First-principles data

At the HISS+SOC level, CuHg2GaSe4 (I-4) (strained +0.75% in shear between [110] and [001]) shows a calculated minimum direct energy gap of 0.846 eV, an E_strain of 0.164 meV per atom and a τ of 0.282 GPa.
At the r2SCAN+rVV10 level, BaSrPtO3 (C2/m) shows an orientationally averaged effective hole mass (harmonic average) of 1.637 m0.
According to HSE12s, MgCdZnS3 (R3m) (-2% uniaxial strain along [11-20]) has a calculated electronic band gap of 2.91 eV.
At the HSE06 level, rhombohedral LaFeO3 (R-3c) (+2.4% biaxial strain in the (0001) plane) (remark: doubtful) shows a calculated electronic band gap of 1.94 eV.
According to HSE06, Y2TiInN (P4/mmm) has a calculated electronic band gap of 0.00 eV.
At the HSEsol level, Nb6TaZn (I4/mmm) shows a calculated electronic band gap of 0.00 eV.
At the r2SCAN level, Pb2MgSnTe4 (P4mm) shows a min. optical phonon freq. at Γ (imag. as negative) of -65.33 cm^-1.
According to LDA, CoIrGe2 (Pmn21) has a DOS near E_F (about ±0.2 eV) of 0.750 states/eV per atom.
At the DD-r2SCANH level, CsKAgSb (P21/m) (-2.4% biaxial strain in the (001) plane) shows a calculated electronic band gap of 1.96 eV.
According to HSE06, LuScN2 (P3m1) has a calculated minimum direct energy gap of 1.720 eV.
Experimentally, EuCo2P2 (I4/mmm) has a band gap of 0 eV (a metal, no gap). According to LDA (VWN), EuCo2P2 (I4/mmm) has a calculated electronic band gap of 0.00 eV.
According to BLYP, La2PtPdP2 (P-6m2) has a formation enthalpy of -1.34 eV per atom.
According to r2SCAN, YNiSiN (P4/nmm) (with the lattice vectors of LaNiSiN) has a phonon-limited basal-plane resistivity at 300 K of 31.64 μΩ cm, a c-axis ρ_e-ph at 300 K of 81.31 μΩ cm, an EPC constant λ of 0.490 and an electron mean free path (EMFP) at 300 K of 4.369 nm.
At the MACE-MPA-0 (machine-learned potential) level, MnPdNi4 (F-43m) shows a formation enthalpy of -0.04 eV per atom.
At the PBEsol level, CsRbK4Te2H2 (I4/mmm) shows a conduction-band effective mass of 0.45 m0.
According to MACE-MPA-0 (machine-learned potential), Ti2AgCuAl2 (P-6m2) has a shear modulus (VRH average) of 57.21 GPa, an isotropic Young's modulus in the Voigt–Reuss–Hill (VRH) scheme of 145.2 GPa, an elastic stiffness c11 of 223.9 GPa, an elastic stiffness c12 of 87.42 GPa, an elastic stiffness c13 of 59.87 GPa and an elastic stiffness c33 of 127.9 GPa.
According to LDA, InBi (I4/m) has a DOS near E_F (about ±0.2 eV) of 0.517 states/eV per atom.
According to r2SCAN+SOC, BaPdInSi2 (I4mm) has a V/N of 22.5 Å3/atom.
According to r2SCAN, W2CoIr3 (R-3m) (with the lattice vectors of Nb2CoIr3) (remark: doubtful) has a min. optical phonon freq. at Γ (imag. as negative) of -117.3 cm^-1.
At the HSE06 level, ZnGa2SnN4 (I-4) shows a calculated minimum direct energy gap of 1.947 eV and an orientationally averaged effective hole mass (harmonic average) of 0.350 m0.
According to r2SCAN, TiW (Imma) (with the lattice vectors of TiV) has a DOS near E_F (about ±0.2 eV) of 1.048 states/eV per atom, a ⟨v_F⟩ of 3.880 10⁵ m/s, a direction-averaged ω_p of 5.726 eV and a ⟨ρλ⟩ (orientational average) of 7.042 10⁻¹⁶ Ω m².
At the r2SCANh level, SrAg2Te2 (P-3m1) (on the lattice of CaAg2Te2) shows a calculated minimum direct energy gap of 2.016 eV.
At the PBEsol level, LaScTa2O8 (C2) (on the lattice of LaLuTa2O8) (remark: without LO-TO splitting) shows a highest phonon wavenumber at q = 0 (without LO–TO splitting) of 768 cm^-1.
At the WC level, Nb3VSi2C2 (P3m1) shows a DOS near E_F (about ±0.2 eV) of 0.408 states/eV per atom.
At the LDA level, Cu2InAlS4 (I-42m) shows a V/N of 19.1 Å3/atom.
At the TM level, Ca3Cd6BiSb2 (C2/m) shows a calculated electronic band gap of 0.00 eV.
According to r2SCAN, CaAuZn2Si (I4mm) has a min. optical phonon freq. at Γ (imag. as negative) of 86.10 cm^-1.
At the SevenNet-l3i5 (machine-learned potential) level, Y6CoO12 (R-3) shows a V/N of 13.6 Å3/atom.
At the r2SCAN level, Zr2TiPt3GeSi2 (Imm2) (remark: without LO-TO splitting) shows a highest phonon wavenumber at q = 0 (without LO–TO splitting) of 337 cm^-1.
In the lab, GaAl2N3 (alloy, P63mc) shows a band gap of 4.87 eV (film, optical transmittance and reflectance). At the HSE06 level, GaAl2N3 (P63mc) (biaxial ε_∥ = -0.5%, (0001) plane) shows a calculated minimum direct energy gap of 4.607 eV.
At the rVV10 level, Hf2PtSSe5 (P3m1) (at 4 gigapascals) (remark: without LO-TO splitting) shows a highest phonon wavenumber at q = 0 (without LO–TO splitting) of 313 cm^-1.
According to MACE-MPA-0 (machine-learned potential), CaZr2TeO8 (Cmmm) has a V/N of 13.3 Å3/atom.